First-principles data

formula; space group; case; theory; remark; result; expt.
InSc2Y2N5 (110); I4/mmm; film 4.7 angstroms in thickness; DFT (PBE); -; CBM depth below vacuum 2.90 eV; -
rutile SnO2; P42/mnm; (100) surface, 4.8 Å film; DFT (PBE); -; CBM depth below vacuum 6.22 eV; SnO2 (P42/mnm): electron affinity 4.8 eV
In3AlSb3N; R3m; -; DFT (PBE); -; theoretical energy gap 0.00 eV; -
BiAlNi2 (100); Pmn2_1; film 3.9 angstroms in thickness; DFT (LDA); -; "mean nearest-neighbour distance 2.351 angstrom; film thickness measured between the outermost atomic centers 3.485 angstrom; minimum distance between any two atoms 2.286 angstrom"; -
NiPS3 (nickel hexathiohypodiphosphate); C2/m; 2D sheet, 2L; PBE+D3(BJ); "not the ground state; doubtful: the smearing may have much effect on the result"; total magnetic moment per atom 0.39 μB/atom; -
ZrHf5; P-6m2; -; DFT (PBEsol); -; theoretical energy gap 0.00 eV; -
Pd (palladium); Fm-3m; neutral oxygen at an interstitial site, 27-atom simulation cell, with respect to the elemental phases; PW91; doubtful: it includes the strain energy of another functional's geometry; E_f 1.97 eV; -
SnFe3 (110); Fm-3m; film 4.2 angstroms in thickness; DFT (LDA); doubtful: it includes the strain energy of another functional's geometry; γ_surf 1.89 J/m2; -
PdAuSn8; C222; (010) surface, 17.3 Å film; DFT (LDA); doubtful; DOS within ~0.2 eV of E_F 0.446 states/eV per atom; -
γ-gallium monoselenide; -; selenium-site arsenic (site 2 of 2), substituted fraction x = 1/14; r²SCAN+D3(BJ); -; "unit-cell parameter a 3.777 angstrom; c 23.47 angstrom; mean dopant-site bond length (CN = 3) 2.405 angstrom; ΔV_atom/V_atom -1.202 %"; -
Si2GeC; P3m1; -; GFN1-xTB (tight binding); -; mean atomic volume 16.6 Å³ per atom; -
SiCO4; C222_1; -; DFT (PBE); -; CBM effective mass 0.64 m₀; -
RuTiO4; Cmmm; -; SevenNet-0 (machine-learned potential); -; mean atomic volume 10.8 Å³ per atom; -
ScTaSe2Te2; P3m1; Bi substituting for Te (next to 3 Ta), 12.5% Bi; r²SCAN+rVV10; -; DOS within ~0.4 eV of E_F 0.456 states/eV per atom; -
CdZn3O4; P3m1; neutral O vacancy (site 3 of 4), 32-atom cell; HSE06@PBE; -; "theoretical maximum gap around the Fermi energy 1.337 eV; theoretical energy separation between the highest filled and lowest empty states 1.337 eV"; CdZn3O4 (alloy, P63mc): band gap 2.46 eV (film, near-band-edge luminescence)
ZnCd2SeTe2; Imm2; -; PET-OMAD-S (machine-learned potential); -; mean atomic volume 30.0 Å³ per atom; -
GaAl5As6; Cm; -; DFT (LDA); -; "theoretical maximum gap around the Fermi energy 1.261 eV; theoretical energy separation between the highest filled and lowest empty states 1.261 eV"; -
zinc-blende SiGe (110); -; d_slab = 9.8 Å, hydrogen termination; HSE06@PBE; -; theoretical energy gap 1.68 eV; Si0.5Ge0.5 (alloy, amorphous): optical gap 1.43 eV (film, hydrogenated a-Si,Ge:H, about 50 at.% Ge, magnetron sputtered, Tauc plot)
merenskyite (palladium ditelluride); -; -; revPBE; -; theoretical energy gap 0.00 eV; band gap 0 eV (a metal, no gap)
ZrSiC2; R3m; (11-20) surface, 4.9 Å film; DFT (r2SCAN); -; VBM depth below vacuum 3.62 eV; -
Zr3N2; R-3c; (0001) surface, 5.2 Å film; PET-OMat-S (machine-learned potential); -; γ_surf 2.15 J/m2; -
CoVSi; F-43m; neutral vanadium antisite on the silicon site, 24-atom simulation cell, with respect to the elemental phases; MACE-MPA-0 (machine-learned potential); -; E_f 3.10 eV; -
NbTaN2 (100); Imm2; film 8.9 angstroms in thickness; PET-MAD-S 1.6 (machine-learned potential); -; γ_surf 3.37 J/m2; -
KNa2AuO; P4/mmm; -; HSE06+D3(BJ); doubtful: it includes the strain energy of another functional's geometry; mixing energy relative to K3AuO and Na3AuO in the Pm-3m structure 33.05 meV atom⁻¹; -